Within DFT (r2SCAN), CaLiP [P63/mmc] is found to have a volume of 19.2 Å³/atom.

Tl4PI [R-3m] (on the lattice of Cs4PI) was studied in DFT (PBEsol) (remark: without LO-TO splitting), where its highest zone-center phonon equals 159 cm-1.

Within hybrid DFT (HSE06), WMnRuAl [F-43m] is found to have a formation energy of -0.06 eV/atom.

When unstrained Si3N4 (beta, P63/m) is measured, the highest zone-centre phonon is 1045 cm⁻¹ (ceramic, 300 K, micro-Raman). beta-Si3N4 (shear strain of +3.38% between the [0001] and [11-20] directions) was studied in PET-OMAD-S (machine-learned potential) (remark: without LO-TO splitting), where its highest zone-center phonon equals 1027 cm-1.

Pt3CuAl2 [P3m1] (biaxially strained by +2.4% in the (0001) plane) was studied in PET-MAD-S 1.6 (machine-learned potential), where its volume equals 15.2 Å³/atom.

NbGa [Cmcm] was studied in vdW-DF3-opt2, where its volume equals 16.4 Å³/atom.

Within HSE06+D3, GaCl [C2/m] (remark: without LO-TO splitting) is found to have a highest zone-center phonon of 321 cm-1.

TiInSeS [R3m] was studied in DFT (PBEsol), where its volume equals 20.5 Å³/atom.

ordered Mg0.25Hg0.25Zn0.25Cd0.25Te [Cm] was studied in DD-PBE0, where its calculated smallest direct gap equals 1.280 eV.

La2CoNiSe6 [R-3] was studied in DFT (PBEsol) (remark: without LO-TO splitting), where its highest zone-center phonon equals 209 cm-1.

Ti3Cr2Si2C7 [R3m] (at the lattice parameters of Ti3Mo2Si2C7) was studied in hybrid DFT (HSE06), where its largest spin moment on one atom equals 2.231 μB.

Within DFT (PBEsol), FeO2 [P42nm] (uniaxial strain ε = -0.8% along [100]) is found to have a highest zone-centre vibration of the computed cell of 763.2 cm⁻¹, a largest spin moment on one atom of 1.368 μB, an energy relative to the unstrained cell of 0.146 meV/atom and a uniaxial stress, positive in tension of -0.666 GPa.